First-principles data

When HgCl2 [R-3m] is calculated with rev-vdW-DF2, the ρ is 5.809 g/cm3, the average nearest-neighbor distance is 2.708 angstrom, the lattice parameter a is 3.936 angstrom, the lattice constant c is 17.36 angstrom and the average distance from the Hg site to its 6 nearest neighbors is 2.708 angstrom. As measured, HgCl2 (orthorhombic, Pnma) has a density of 5.6 g/cm³ (298 K).

When ordered GaP0.4As0.6 [R3m] is calculated with GGA-PBEsol, the theoretical lowest direct band-gap energy E_dir is 0.821 eV. As measured, GaP0.4As0.6 (alloy, F-43m) has a band gap of 1.91 eV (300 K).

When Rb2MnO2 [Pbcn] is calculated with PBE+U, the theoretical E_CBM − E_VBM over the mesh k-points only (may exceed the true E_g, taken as 0 if below 0.1 eV) is 1.30 eV.

We ran GGA-PBEsol on ordered Si0.5Ge0.5O2 [Cmmm] (under biaxial strain of -1.5% in the (001) plane) and found that its theoretical lowest direct band-gap energy E_dir is 3.255 eV.

When zincblende Sn0.5Ge0.5 (under biaxial strain of -0.5% in the (110) plane) is calculated with LDA, the volume is 28.0 Å3/atom.

We ran GGA-PBE on TiMoN2 [P-6m2] (ordered, space group P-6m2, 12% unlike pairs) and found that its theoretical band-gap energy is 0.00 eV.

When ordered NiGe0.5Si0.5 [P21/m] is calculated with GGA-PBE, the mean density of states in a window of roughly ±0.2 eV centred on E_F is 0.316 states/eV per atom.

When MoNiSi2 [P21] is calculated with GGA-PBEsol, the E_form is -0.45 eV/atom.

We ran PET-OMat-S (machine-learned potential) on MnCoNi6 [Pmm2] and found that its volume is 11.0 Å3/atom.

We ran GGA-PBEsol on monoclinic hafnium oxide (under biaxial strain of +2.4% in the (001) plane, other dimensions fixed) and found that its ΔE vs. the undeformed cell is 20.83 meV/atom and its ⟨σ_∥⟩ (tension positive) is 12.05 GPa.

We ran PBE+D3 on PbHg6Se7 [R3m] and found that its volume is 31.5 Å3/atom.

We ran GGA-PBE on ordered Na0.5Li0.5Ta0.5Nb0.5O3 [C2] (under biaxial strain of -1% in the (100) plane) and found that its maximum first-shell Na–neighbour separation r_max is 2.474 angstrom and its relative change in the (100) interplanar spacing is 0.454 %.

When ordered GaP0.2As0.8 [R3m] (under biaxial strain of +1.5% in the (0001) plane, other dimensions fixed) is calculated with LDA (remark: doubtful: the gap is so narrow that the bands may be inverted), the electron band mass is 0.02 m₀.

When HfSnO4 [Cmmm] (+3% uniaxial strain along [100]) is calculated with GW (G0W0@PBE), the theoretical band-gap energy is 3.45 eV.

When ordered Rb0.5Na0.5MgF3 [P4/mmm] is calculated with PET-MAD-S 1.6 (machine-learned potential) (remark: without LO-TO splitting), the highest Γ-point phonon frequency is 552 1/cm.

We ran GGA-PBEsol on MoZr5N6 [P-6m2] (keeping the HfZr5N6 lattice) and found that its mean density of states in a window of roughly ±0.4 eV centred on E_F is 0.422 states/eV per atom.

We ran r²SCAN on cubic perovskite BaNbO3 and found that its volume is 13.8 Å3/atom. In experiments on BaNbO3 (Pm-3m), the volume is 13.18 Å³/atom (diffraction).

When NaCl-type scandium monosulfide (under biaxial strain of -1.5% in the (110) plane) is calculated with BLYP, the mean density of states in a window of roughly ±0.2 eV centred on E_F is 0.585 states/eV per atom, the average Fermi velocity is 6.561 10⁵ m/s, the ΔE vs. the undeformed cell is 4.277 meV/atom and the ⟨σ_∥⟩ (tension positive) is -2.616 GPa.

We ran PET-OMat-S (machine-learned potential) on Sr2MnBiO6 [Fm-3m] and found that its bulk modulus K is 127 GPa.

When HfZrNbN3 [I4mm] (+1.6% biaxial strain in the (001) plane) is calculated with GGA-PBE, the lattice parameter a is 3.244 angstrom, the lattice constant c is 13.53 angstrom, the ρ is 9.442 g/cm3, the average nearest-neighbor distance is 2.219 angstrom, the shortest N–neighbor distance in the first coordination shell is 2.152 angstrom and the maximum first-shell N–neighbour separation r_max is 2.354 angstrom.

We ran SevenNet-0 (machine-learned potential) on ordered NiSi0.125Ge0.875 [Pm] (under biaxial strain of +0.8% in the (001) plane) and found that its volume is 13.5 Å3/atom.

We ran GGA-PBEsol on a sheet of Mo2S3Se (remark: doubtful) and found that its conduction band minimum below the vacuum level is 3.88 eV.

When Ag2Mg2CO [R3m] (under biaxial strain of +0.8% in the (0001) plane) is calculated with SevenNet-l3i5 (machine-learned potential), the volume is 16.2 Å3/atom.

When bismuth ferrite [R3m] is calculated with r²SCAN, the mean density of states in a window of roughly ±0.2 eV centred on E_F is 0.354 states/eV per atom, the spin polarization ratio near the Fermi energy is -41.89 % and the largest single-site spin moment (m_max) is 3.803 μB. As measured, BiFeO3 (R3c) has an ordered moment of 3.75 μB (for Fe).